Simulation summary

Q: What does GGA-PBEsol give for Al5Sc4Mg (space group P4/mmm) (biaxial ε_∥ = +3%, (001) plane)?
A: The near-Fermi-level density of states (DOS, window half-width ≈ 0.2 eV) is 0.621 states/eV per atom, the total energy per atom referenced to zero strain is 6.108 meV per atom and the mean in-plane normal stress in the tension-positive convention is 1.269 GPa.

Task: estimate the HSE result for Co2Ag2Rh3 (space group Cm) (on the lattice of Co2Ag2Cu3).
Answer: near-Fermi-level density of states (DOS, window half-width ≈ 0.2 eV) 0.398 states/eV per atom, degree of spin polarisation around E_F -39.44 % and maximum local spin moment 2.346 Bohr magnetons

Task: estimate the LAK result for Ga2Au2Sr (space group Fddd).
Answer: near-Fermi-level density of states (DOS, window half-width ≈ 0.2 eV) 0.444 states/eV per atom

Q: What does r²SCAN give for SnPbIn2Rb2 (space group P4mm) (remark: doubtful)?
A: The near-Fermi-level density of states (DOS, window half-width ≈ 0.2 eV) is 0.184 states/eV per atom.

Q: What does GGA-PBEsol give for BiAuOSe (space group P4/nmm)?
A: The near-Fermi-level density of states (DOS, window half-width ≈ 0.2 eV) is 0.062 states/eV per atom.

Task: estimate the HSE result for HfBaAs2 (space group P63/mmc).
Answer: near-Fermi-level density of states (DOS, window half-width ≈ 0.2 eV) 0.094 states/eV per atom

Q: What does LDA give for InFe4Ti (space group F-43m) (biaxial ε_∥ = +2.4%, (111) plane) (remark: doubtful)?
A: The near-Fermi-level density of states (DOS, window half-width ≈ 0.2 eV) is 0.774 states/eV per atom, the degree of spin polarisation around E_F is -5.55 %, the maximum local spin moment is 1.644 Bohr magnetons, the magnetocrystalline anisotropy energy (MAE, easy axis positive) is -0.001 meV per atom, the E_MCA/V (easy axis positive) is -0.019 MJ/m³ and the orbital contribution to the magnetic moment of the most magnetic element is 0.044 Bohr magnetons.

Q: What does AM05 give for Mg4In3Ga (space group P4/mmm)?
A: The near-Fermi-level density of states (DOS, window half-width ≈ 0.2 eV) is 0.356 states/eV per atom.

Task: estimate the PBEsol+SOC result for PdMn (space group P4/mmm) (remark: not the ground state; doubtful: the average over energy may be far from the value at the Fermi level itself, and can even change the other way).
Answer: near-Fermi-level density of states (DOS, window half-width ≈ 0.2 eV) 0.494 states/eV per atom

Task: estimate the PBEsol+SOC result for ScLaSi (space group I4/mmm).
Answer: near-Fermi-level density of states (DOS, window half-width ≈ 0.2 eV) 1.245 states/eV per atom

Task: estimate the rev-vdW-DF2 result for W3SeS (space group Cmcm) (remark: doubtful).
Answer: near-Fermi-level density of states (DOS, window half-width ≈ 0.2 eV) 0.728 states/eV per atom

Q: What does r²SCAN give for AlZnNi4Ti2 (space group P-3m1) (ε_[1-100] = -1.2%, uniaxial)?
A: The near-Fermi-level density of states (DOS, window half-width ≈ 0.2 eV) is 0.751 states/eV per atom, the total energy per atom referenced to zero strain is 1.110 meV per atom and the applied uniaxial stress (σ > 0 for tension) is -2.237 GPa.

Q: What does r²SCAN give for A15 CoV3?
A: The near-Fermi-level density of states (DOS, window half-width ≈ 0.2 eV) is 0.643 states/eV per atom.

Task: estimate the GGA-PBEsol result for PdCaAs (space group P-6m2).
Answer: near-Fermi-level density of states (DOS, window half-width ≈ 0.2 eV) 0.439 states/eV per atom, mean magnitude of the group velocity on the Fermi surface 6.329 10⁵ m/s, VRH shear modulus G 29.96 GPa, Hill-averaged Young's modulus 78.89 GPa, elastic stiffness c11 164.1 GPa and elastic stiffness c12 96.21 GPa

Task: estimate the GGA-PBEsol result for K2AlF6 (space group P-3m1) (at 15 GPa).
Answer: near-Fermi-level density of states (DOS, window half-width ≈ 0.2 eV) 1.214 states/eV per atom, VRH shear modulus G 30.60 GPa, Hill-averaged Young's modulus 83.89 GPa, elastic stiffness c11 151.8 GPa, elastic stiffness c12 88.90 GPa and elastic stiffness c13 87.74 GPa

Q: What does optB88-vdW give for Ti2ReS2Se4 (space group P3m1)?
A: The near-Fermi-level density of states (DOS, window half-width ≈ 0.2 eV) is 0.421 states/eV per atom.

Task: estimate the r²SCAN+rVV10 result for NiCoMoSi6 (space group Imm2).
Answer: near-Fermi-level density of states (DOS, window half-width ≈ 0.2 eV) 0.268 states/eV per atom

Task: estimate the PBEsol+SOC result for B20 MnSi (space group P213).
Answer: near-Fermi-level density of states (DOS, window half-width ≈ 0.2 eV) 0.688 states/eV per atom, maximum local spin moment 1.039 Bohr magnetons and highest atom-resolved orbital moment m_L in absolute value 0.033 Bohr magnetons
In experiments on MnSi (P213), the ordered moment is 0.4 μB (cubic B20, for Mn, 0 K).

Q: What does OFR2 give for Cr3C2 (space group P4/mbm) (biaxial ε_∥ = +1.5%, (110) plane)?
A: The near-Fermi-level density of states (DOS, window half-width ≈ 0.2 eV) is 0.950 states/eV per atom, the total energy per atom referenced to zero strain is 6.063 meV per atom and the mean in-plane normal stress in the tension-positive convention is 7.873 GPa.

Q: What does GGA-PBEsol give for V3GeSi5 (space group I4mm)?
A: The near-Fermi-level density of states (DOS, window half-width ≈ 0.2 eV) is 0.407 states/eV per atom.

Q: What does vdW-DF-cx give for TiSe2 (space group R3m) (at 0.5 GPa)?
A: The near-Fermi-level density of states (DOS, window half-width ≈ 0.2 eV) is 0.641 states/eV per atom and the mean magnitude of the group velocity on the Fermi surface is 1.762 10⁵ m/s.

Task: estimate the r²SCAN+SOC result for GaTi3C (space group Pm-3m) (biaxial ε_∥ = -3%, (001) plane).
Answer: near-Fermi-level density of states (DOS, window half-width ≈ 0.2 eV) 0.605 states/eV per atom, total energy per atom referenced to zero strain 34.06 meV per atom and mean in-plane normal stress in the tension-positive convention -13.60 GPa

Q: What does TM give for W2Ta3C5 (space group R-3m) (on the lattice of W2Zr3C5)?
A: The near-Fermi-level density of states (DOS, window half-width ≈ 0.2 eV) is 0.436 states/eV per atom.

Task: estimate the rSCAN result for TaCo5Al4 (space group P4/mmm).
Answer: near-Fermi-level density of states (DOS, window half-width ≈ 0.2 eV) 0.354 states/eV per atom

Q: What does v2-sregTM give for Pt3Se (space group Cmcm) (under an applied pressure of 12 GPa)?
A: The near-Fermi-level density of states (DOS, window half-width ≈ 0.2 eV) is 0.664 states/eV per atom.

Q: What does GGA-PBEsol give for Bi3In2Sb (space group P-6m2) (ε_[0001] = -1.5%, uniaxial) (remark: doubtful: the k-mesh, or the interpolation on it, may be too coarse)?
A: The near-Fermi-level density of states (DOS, window half-width ≈ 0.2 eV) is 0.525 states/eV per atom, the total energy per atom referenced to zero strain is 1.890 meV per atom and the applied uniaxial stress (σ > 0 for tension) is -1.457 GPa.

Q: What does PBEsol+SOC give for CoLaAs (space group I41md) (with the lattice vectors of LaPtAs)?
A: The near-Fermi-level density of states (DOS, window half-width ≈ 0.2 eV) is 1.017 states/eV per atom, the maximum local spin moment is 0.735 Bohr magnetons and the highest atom-resolved orbital moment m_L in absolute value is 0.095 Bohr magnetons.

Q: What does LDA give for Li7Rh (space group Fm-3m) (sheared by +1.12% between the [001] and [110] axes)?
A: The near-Fermi-level density of states (DOS, window half-width ≈ 0.2 eV) is 0.403 states/eV per atom, the total energy per atom referenced to zero strain is 0.121 meV per atom and the shear component of the stress tensor is 0.233 GPa.

Task: estimate the r²SCAN+SOC result for Zr3Hf3GeSi2 (space group P-62m) (+1.5% biaxial strain in (11-20), no Poisson relaxation).
Answer: near-Fermi-level density of states (DOS, window half-width ≈ 0.2 eV) 0.509 states/eV per atom

Q: What does AM05 give for chi-Co3W?
A: The near-Fermi-level density of states (DOS, window half-width ≈ 0.2 eV) is 0.768 states/eV per atom, the degree of spin polarisation around E_F is -5.62 % and the maximum local spin moment is 0.342 Bohr magnetons.

Q: What does SCAN give for Al2Co2Si (space group P-3m1)?
A: The near-Fermi-level density of states (DOS, window half-width ≈ 0.2 eV) is 0.588 states/eV per atom.

Task: estimate the LDA result for CuGeS3 (space group P21/m).
Answer: near-Fermi-level density of states (DOS, window half-width ≈ 0.2 eV) 0.273 states/eV per atom